Within rVV10, Sc_Mo in TaMoSe3Te in P3m1 (on 1 of 4 sublattice sites) (remark: doubtful) is found to have an average DOS within approximately ±0.4 eV of the Fermi level of 0.682 states/eV per atom. Experimentally, CaTiO3 (Pnma) has a bulk modulus of 167.1 GPa (polycrystal, pulse-echo ultrasonics). cubic calcium titanate was studied in DFT (LDA), where its B0 equals 206 GPa. Within DFT (PBEsol), LaYV2O8 in I-4m2 is found to have an atomic volume of 14.0 A^3/atom. Within DFT (PBEsol), GaAl2AsSb2 in Imm2 is found to have a harmonic mean of the directional hole effective masses of 0.124 m_e, a GH of 32.10 GPa, a polycrystalline Young's modulus (Hill) of 81.36 GPa, a Hill-averaged Poisson ratio of 0.267 and a hardness (Vickers, empirical estimate) of 4.847 GPa. As measured, In2O3 (Ia-3) has an ionisation energy of 8.15 eV. The (0001) face of corundum-type indium oxide in R-3c (4.8 Å thin film) was studied in DFT (r2SCAN), where its ionization potential equals 5.67 eV. The (11-20) face of Ga3PAsSb in P3m1 (4.1 Å thin film) was studied in WC (remark: doubtful: it includes the strain energy of another functional's geometry), where its surface energy equals 0.49 J m⁻². InAlO3 in R32 was studied in DFT (PBE), where its density equals 5.784 g/cm3, its average nearest-neighbor distance ⟨dNN⟩ equals 1.991 Å, its a equals 5.238 Å, its unit-cell parameter c equals 13.76 Å and its mean bond length at the Al site for 6-fold coordination equals 1.972 Å. Within DFT (PBEsol), a neutral O vacancy (3-fold site) in SnSiO4 in Cmmm (under +0.8% of biaxial strain in the (001) plane ({001} on the underlying tetragonal axes), 24-atom cell) is found to have a mean radial displacement of the defect's first coordination shell (positive outward) of -0.104 Å and a largest displacement of a host atom of 0.228 Å. Within SCAN, LiY3S3Se2 in P-62m is found to have a ΔHf of -1.75 eV/atom. The (111) surface of L12 LaPb3 in Pm-3m (8.6 Å film) was studied in DFT (PBE) (remark: doubtful), where its average DOS within approximately ±0.2 eV of the Fermi level equals 0.505 states/eV per atom. The (010) face of PtNiGeSi in P21/m (3.6 Å thin film) was studied in DFT (PBE), where its average nearest-neighbor distance ⟨dNN⟩ equals 2.296 Å, its separation of the film's two opposite outermost atomic planes equals 3.199 Å and its shortest interatomic distance equals 2.215 Å. Within DFT (r2SCAN), V_Ge (q = 0) in GeSi4C in P3m1 (24-site supercell) is found to have an average DOS within approximately ±0.4 eV of the Fermi level of 0.182 states/eV per atom. As measured, SnSe2 (P-3m1) has a band gap of 1.0 eV (CdI2 type (C6), indirect). Within HSE03, 1T-tin diselenide in P-3m1 is found to have a theoretical band-gap energy of 0.79 eV. Within DFT (LDA), a (0001) film of cobalt (film thickness ~12 Å) is found to have a magnetic moment per atom of 1.62 μB per atom. Within DFT (PBEsol), the (110) face of NaTl-type lithium aluminide (4.5 Å thin film) is found to have an electron work function of 3.71 eV. Within DFT (PBE), FeNiB2 in Pmn21 (remark: doubtful) is found to have an average DOS within approximately ±0.2 eV of the Fermi level of 0.267 states/eV per atom. The (0001) face of alpha-quartz silica in P3121 (7.3 Å thin film) was studied in DFT (PBEsol), where its average nearest-neighbor distance ⟨dNN⟩ equals 1.589 Å, its separation of the film's two opposite outermost atomic planes equals 6.441 Å and its shortest interatomic distance equals 1.524 Å. In3AlB2P3Sb3 in P31m was studied in PET-OMat-S (machine-learned potential), where its ΔHf equals 0.00 eV/atom. Within revPBE, C_i (q = 0) in TiVC2 in R-3m (28-site supercell) is found to have an average DOS within approximately ±0.4 eV of the Fermi level of 0.363 states/eV per atom. Experiment gives K2HgO2 (I4/mmm) a volume of 21.42 Å³/atom (diffraction). K2HgO2 in I4/mmm was studied in MACE-MPA-0+D3(BJ) (machine-learned potential), where its atomic volume equals 21.7 A^3/atom. P_Al (q = 0) (site 4 of 4) in ordered AlP0.75Sb0.25 in Cm (32-site supercell) was studied in DFT (r2SCAN), where its mean radial displacement of the defect's first coordination shell (positive outward) equals 0.065 Å and its largest displacement of a host atom equals 0.146 Å. Within DFT (PBE), the (11-20) face of CoAgAl4 in R-3m (4.1 Å thin film) is found to have an average nearest-neighbor distance ⟨dNN⟩ of 2.409 Å, a separation of the film's two opposite outermost atomic planes of 2.899 Å and a shortest interatomic distance of 2.300 Å. Within DFT (LDA), the (110) face of CsKO in F-43m (7.0 Å thin film) is found to have a surface energy of 0.31 J m⁻². Within DFT (PBEsol), a sheet of Al2In3GaTe2Se4 (remark: doubtful) is found to have an electron affinity χ of 4.17 eV. Fe2Pt3Co3 in P-4m2 was studied in DFT (PBE), where its a equals 3.743 Å and its unit-cell parameter c equals 7.487 Å. A sheet of Janus PtSSe (N = 3 layers) was studied in DFT (LDA) (remark: doubtful), where its average DOS within approximately ±0.2 eV of the Fermi level equals 0.159 states/eV per atom. Within DFT (r2SCAN), Ge_As (4-fold site) in As2PN5 in Cm (dopant: Ge, 25%) is found to have a theoretical maximum bandgap in the neighbourhood of the Fermi energy of 1.741 eV and a theoretical electronic gap between occupied and empty levels of 0.000 eV. Within rev-vdW-DF2, a sheet of Tl3As5O9 in P31m (layer number N = 1) (remark: doubtful) is found to have an electron affinity χ of 5.64 eV. Within PET-OMat-S (machine-learned potential), the (100) face of MnFe6 in C2/m (4.4 Å thin film) is found to have a surface energy of 2.78 J m⁻². Within PET-OMat-S (machine-learned potential), the (111) face of germanium (d_slab = 6.6 Å, hydrogen termination) is found to have an E_surf with the bulk solid and H2 molecules as reference states of 0.209 J m⁻². NbIn3N4 in Pm-3m was studied in PET-OMAD-S (machine-learned potential), where its ΔHf equals 0.03 eV/atom. Within DFT (PBEsol), the (101) face of θ-Al2Cu (11.3 Å thin film) is found to have a surface energy of 1.34 J m⁻².